| formula | space group | case | functional | remark | result | measured |
|---|---|---|---|---|---|---|
| LiAuAs2 | C2/m | - | r2SCAN | doubtful | lattice constant a 9.317 Å | - |
| 3R-CuLaO$_{2}$ | - | - | MACE-MPA-0 (machine-learned potential) | - | volume 18.4 Å³/atom | volume = 18.10 Å³/atom (diffraction) |
| As$_{2}$Nb$_{5}$P$_{3}$ | P$\bar{6}$m2, No. 187 | - | PET-OMat-S (machine-learned potential) | - | energy of formation -0.86 eV/atom | - |
| KLaSn2O6 | Imm2 | on the lattice of KLaTi2O6 | HSE06 | - | theoretical smallest direct gap 5.062 eV | - |
| GeLu$_{2}$MgO$_{6}$ | R$\bar{3}$, No. 148 | - | PET-OMat-S (machine-learned potential) | - | bulk modulus 121 GPa | - |
| C$_{2}$NbW | Pmm2, No. 25 | - | MACE-MPA-0 (machine-learned potential) | - | volume 10.9 Å³/atom | - |
| Al$_{3}$Pd$_{2}$Y | P6/mmm, No. 191 | +3% biaxial strain in the (10-10) plane, other dimensions held | r²SCAN+SOC | - | density of states within about 0.2 eV of the Fermi level 0.405 states/eV per atom; energy relative to the unstrained cell 27.86 meV/atom; mean in-plane stress, positive in tension 7.912 GPa | - |
| AuBa$_{2}$ | I4/mmm, No. 139 | - | MACE-MPA-0 (machine-learned potential) | - | lowest optical phonon at the zone centre (negative if imaginary) 44.47 cm⁻¹ | - |